First-principles data

| crystal | space group | system | method | remark | result | measured |
|---|---|---|---|---|---|---|
| orthorhombic NaGaI3Br | #19 | - | r²SCAN+rVV10 | - | heat of formation -0.95 eV atom⁻¹ | - |
| orthorhombic BaSrTi2O6 | #25 | - | r²SCAN+rVV10 | - | computed min. direct gap 2.57 eV | BaSrTi2O6 (alloy, Pm-3m): smallest direct gap 3.96 eV (film, optical transmittance) |
| orthorhombic Sr4CdGe3 | #25 | - | DFT (r2SCAN) | - | D_calc 4.62 g cm⁻³; energy relative to competing phases 35 meV/atom; cohesive energy per atom 3.10 eV atom⁻¹; total density of states (TDOS) at E_F 0.33 per eV per atom | - |
| cubic URu3C | #221 | - | DFT (PBEsol) | - | incompressibility 274 GPa | - |
| ThOSe | P4/nmm | - | r²SCAN+rVV10 | - | D_calc 9.52 g cm⁻³; energy relative to competing phases -109 meV/atom; cohesive energy per atom 7.24 eV atom⁻¹ | density 9.49 g/cm³ (PbFCl type, X-ray density, X-ray diffraction) |
| Li4Sr3Mg13P4 | P4/nmm | - | DFT (r2SCAN) | - | heat of formation -0.50 eV atom⁻¹ | - |
| trigonal KAsF6 | #156 | - | HSE06, on the structure from r²SCAN+rVV10 | - | optical dielectric constant ε_∞ calculated with HSE06 1.82 | - |
| tetragonal Zr4RhCu | #97 | - | DFT (PBEsol) | - | computed band gap 0.00 eV | - |
| α-B2O3 | P3121 | - | hybrid DFT (HSE06) | - | computed min. direct gap 8.72 eV | - |
| SnO | Cmcm | gap: HSE06, wavelength: 589, thickness: 500 | r²SCAN+rVV10 | - | computed Kane energy E_P of the lowest direct interband transition 0.11 eV | - |
| hexagonal La3Cd5Zn | #189 | - | DFT (r2SCAN) | the magnetic order is undecided | magnetic moment per atom 0.05 μB/atom | - |
| LaBeSi | P-6m2 | - | DFT (r2SCAN) | - | maximum atomic magnetic moment μ_max 0.20 Bohr magnetons; magnetisation μ_0M 0.14 T; magnitude of the spin polarization at the Fermi level 28 %; energy gain of the FM state over the most stable alternative spin configuration 66 meV per magnetic atom | - |